| Crystal | Space group | System | Theory | Remark | Volume [Å3/atom] | observed |
|---|---|---|---|---|---|---|
| GeSi4C7 | P-6 | - | GFN1-xTB (tight binding) | doubtful: it relaxed to a cell whose proportions differ from the given one's by over 8% | 15.1 | - |
| InGa₄N₃Sb₂ | Cm, no. 8 | - | SevenNet-0 (machine-learned potential) | - | 21.3 | - |
| PtNi₃Si₈ | R3̄m, no. 166 | - | MACE-MPA-0 (machine-learned potential) | - | 14.2 | - |
| NbO₂ | I4₁/amd, no. 141 | -1% [110] uniaxial strain | DFT-PBEsol | - | 11.6 | unstrained NbO2 (I41/a): volume = 11.69 Å³/atom (diffraction) |
| yellow-phase CsPbI₃ | - | - | WC | - | 43.8 | volume = 47.46 Å³/atom (295 K, diffraction) |
| Bi₂O₂Se | I4/mmm, no. 139 | - | CHGNet 0.3.0 (machine-learned potential) | - | 19.2 | volume = 18.49 Å³/atom (diffraction) |
| Mn2BiCl | P3m1 | at 6 GPa | DFT-PBE | - | 18.6 | - |
| Al₂Mo | P3̄m1, no. 164 | - | RPBE | - | 15.5 | - |
| AlInGa2S6 | R3 | - | DFT (LDA) | - | 18.3 | - |
| Ba3ZrTi2O9 | Cmm2 | at 2.5 GPa | rigid-ion Morse (force field) | doubtful | 13.3 | - |
| ZrVN₂ | P4/mmm, no. 123 | - | MACE-MPA-0 (machine-learned potential) | - | 10.8 | - |
| ZrHfO4 | Cmmm | - | revTPSS | - | 12.8 | - |
| SrMgS2 | R-3m | - | MACE-MPA-0 (machine-learned potential) | - | 22.5 | - |
| TaWMo₂N₄ | P3m1, no. 156 | -1% [0001] uniaxial strain | DFT-PBEsol | - | 10.0 | - |
| WMoSe4 | P-6m2 | -2.4% biaxial strain in the (0001) plane | GFN1-xTB (tight binding) | doubtful: it relaxed to a cell whose proportions differ from the given one's by over 8% | 18.5 | - |
| TiMoC | P3m1, no. 156 | -0.5% [0001] uniaxial strain | DFT-PBE | - | 12.7 | - |
| HfSn₃S₈ | Cmmm, no. 65 | at 1.5 GPa | optB88-vdW | - | 23.4 | - |
| NaAuSe | P4/nmm, no. 129 | - | DFT-PBEsol | - | 20.9 | - |
| Y₃TlZnP₄ | P4̄3m, no. 215 | at 3 GPa | BLYP | - | 29.7 | - |
| BaSrTiPbO₆ | Pmm2, no. 25 | +0.8% isotropic strain within the (001) plane | DFT-r2SCAN | - | 14.2 | - |
| In₂GaAs₃ | I4̄m2, no. 119 | - | DFT-PBE | - | 27.6 | - |
| ordered Sn₀.₂₅Si₀.₇₅ | P4̄m2, no. 115 | - | revTPSS | - | 23.4 | - |
| TiPtSi | F4̄3m, no. 216 | -0.5% [001] uniaxial strain | CHGNet 0.3.0 (machine-learned potential) | - | 17.0 | - |
| Hf₂GeTiO₈ | P4̄m2, no. 115 | - | MACE-MPA-0 (machine-learned potential) | - | 10.8 | - |